[PBEsol+D3] AuK2H5 (space group No. 107): lowest q = 0 optical phonon frequency ν_opt (minus sign if imaginary) = 90.63 cm^-1
[SevenNet-0+D3(BJ) (machine-learned potential)] Cu2Al2SeSTe2 (space group C2), +3% uniaxial strain along [010], other dimensions held: E(ε) − E(0) = 5.543 meV atom⁻¹, uniaxial tensile stress (negative in compression) = 2.528 GPa
[HSE06 hybrid DFT] LaHg3Si (space group Fmm2): calculated energy gap = 0.0 eV
[HISS] CaCoRuGe2 (space group I-4m2): average volume per atom = 17 Å³/atom
[r2SCAN meta-GGA] W2SrBaO8 (space group No. 82): longitudinal sound velocity vl (polycrystalline) = 4.141 km s⁻¹, isotropic aggregate VS = 2.186 km s⁻¹, θD^el = 289.8 K
[HSE06 hybrid DFT] HfLaN2 (space group No. 166): average volume per atom = 14 Å³/atom
[r2SCAN meta-GGA] Cd4PbTe4Se (space group No. 44): conduction-band effective mass = 0.36 m0
[HSE06 hybrid DFT] ZnBAlS4 (space group I-4): calculated energy gap = 4.1 eV
[DFT-LDA] NbFeO4 (space group No. 65) (remark: not the ground state): average volume per atom = 11 Å³/atom; vs experiment: NbFeO4 (P2/c): volume = 10.82 Å³/atom (diffraction)
[PBEsol0] Ca2SrBaSb2O (space group No. 107), -3.6% isotropic strain within the (001) plane (remark: without LO-TO splitting): highest phonon wavenumber at q = 0 (without LO–TO splitting) = 343 cm^-1
[HSE12s] SnCr3Ge2 (space group No. 191): average volume per atom = 16 Å³/atom
[evGW@r2SCAN] SiTe (space group No. 36), -2% isotropic strain within the (010) plane: calculated energy gap = 1.2 eV; vs experiment: unstrained SiTe (amorphous): optical gap = 1.24 eV (mobility edge to mobility edge transition, pump-probe reflectivity)
[SOGGA] Ru3Nb2Y (space group No. 123): calculated energy gap = 0.0 eV
[DFT (PBEsol)] MgIn2O4 (space group Fd-3m), on the lattice of CdIn2O4: calculated energy gap = 1.5 eV
[Stillinger-Weber (force field)] Zn2Cd3Te5 (space group No. 160), uniaxial strain ∥ [11-20]: +3%: E(ε) − E(0) = 5.185 meV atom⁻¹, uniaxial tensile stress (negative in compression) = 1.747 GPa
[r2SCAN+D3(BJ)] TaSrN2 (space group No. 166), constrained to the CaTaN2 lattice: electronic density of states near the Fermi level (within about 0.2 eV) = 0.314 states/eV per atom, average Fermi velocity = 6.106 10⁵ m/s